{"compound": "zinc-blende GaN", "space_group": "F-43m", "experiment": "GaN (F-43m): Young's modulus = 293 GPa (film, Berkovich nanoindentation); GaN (hexagonal, P63mc): shear modulus = 121 GPa (Voigt average of measured single-crystal stiffnesses)", "method": "r2SCAN", "G [GPa]": 113, "E-modulus [GPa]": 284}
{"compound": "Mg9PdSi10P20", "space_group": "P1, triclinic", "method": "HSE06", "calculated E_g (direct) [eV]": 1.80}
{"compound": "LaIn5(BO3)6", "space_group": "P-3, trigonal", "method": "r2SCAN", "G [GPa]": 65, "E-modulus [GPa]": 173}
{"compound": "PdThSe2", "space_group": "P2_1/c, monoclinic", "method": "r2SCAN", "G [GPa]": 32, "E-modulus [GPa]": 86}
{"compound": "V10Si3O16", "space_group": "R-3m, rhombohedral", "method": "r2SCAN", "cell volume per atom [Å³ per atom]": 10}
{"compound": "AlTi2Se4", "space_group": "P2_1/m, monoclinic", "system": "double counting: fixed, kelvin: 600", "method": "r²SCAN+DMFT at 600 K with a fixed double counting", "magnetic-ion character at the poorer band edge in DMFT, set to 0 if gapless or if a wide band determines the gap [%]": 0.00}
{"compound": "Ag16Cd8Ge7SeS32", "space_group": "P1, triclinic", "system": "treated as non-magnetic", "method": "r²SCANh", "E_f [eV per atom]": -0.4}
{"compound": "NdBe2BN3H", "space_group": "P-62c, hexagonal", "method": "r2SCAN", "remark": "4f moments left out", "total magnetic moment per atom [μB/atom]": 0.0}
{"compound": "RuIr3Zn12", "space_group": "P-6m2, hexagonal", "method": "r2SCAN", "cell volume per atom [Å³ per atom]": 14}
{"compound": "Sc2Mn3Co", "space_group": "C2/m, monoclinic", "method": "r2SCAN", "total magnetic moment per atom [μB/atom]": 0.4}
{"compound": "Ni3RhPt2", "space_group": "P2/m, monoclinic", "method": "r2SCAN", "total magnetic moment per atom [μB/atom]": 0.7}
{"compound": "CaYSc4O8", "space_group": "P2_1/m, monoclinic", "method": "r2SCAN", "total magnetic moment per atom [μB/atom]": 0.0}
{"compound": "CuAu2O4(121) surface", "space_group": "I4_1/a, tetragonal", "method": "r²SCAN+U+rVV10", "remark": "may be polar", "surface energy per unit area [J m-2]": 1.7}
{"compound": "SnGe6(10-10) surface", "space_group": "R-3, rhombohedral", "method": "r²SCAN+rVV10", "electron work function [eV]": 4.5}
{"compound": "Ba24AuIn16P31", "space_group": "P1, triclinic", "method": "HSEsol", "E_f [eV per atom]": -0.9}
{"compound": "WPoO6", "space_group": "R-3, rhombohedral", "method": "r²SCAN+U", "total magnetic moment per atom [μB/atom]": 0.0}
{"compound": "CuNi14CoTh16N32", "space_group": "I4", "method": "r2SCAN", "remark": "the magnetic order is undecided", "maximum magnetic moment on an individual atom [μB]": 1.37, "saturation magnetisation μ_0M_s [T]": 0.04, "absolute value of the spin polarization at E_F [%]": 27, "lowest energy among non-FM spin configurations, referenced to FM [meV per magnetic atom]": 3}
{"compound": "Ba7HgTe7", "space_group": "P4/nmm, tetragonal", "method": "r2SCAN", "cell volume per atom [Å³ per atom]": 43}
{"compound": "Bi3O2SeSI", "space_group": "P4nc, tetragonal", "method": "r²SCAN+rVV10", "density [g/cm3]": 7.76, "E_compound − E_competing phases [meV per atom]": 27, "energy of cohesion [eV per atom]": 3.44}
{"compound": "Na2GeO3", "space_group": "Cmc21", "method": "HSE06", "calculated E_g (direct) [eV]": 5.16}
{"compound": "Ba2Sr2Ni8V7MoO32", "space_group": "P1, triclinic", "method": "r²SCAN+U", "G [GPa]": 50, "E-modulus [GPa]": 129}
{"compound": "V4Mo3Tc(112) surface", "space_group": "I4/mmm, tetragonal", "method": "r2SCAN", "surface energy per unit area [J m-2]": 3.3}
{"compound": "Cu2ZnHfS4(001) surface", "space_group": "I-42m, tetragonal", "method": "r2SCAN", "remark": "may be polar", "surface energy per unit area [J m-2]": 1.3}
{"compound": "Eu3Ag2", "space_group": "R-3", "method": "r2SCAN", "maximum magnetic moment on an individual atom [μB]": 6.97, "saturation magnetisation μ_0M_s [T]": 1.67, "absolute value of the spin polarization at E_F [%]": 58, "lowest energy among non-FM spin configurations, referenced to FM [meV per magnetic atom]": 6}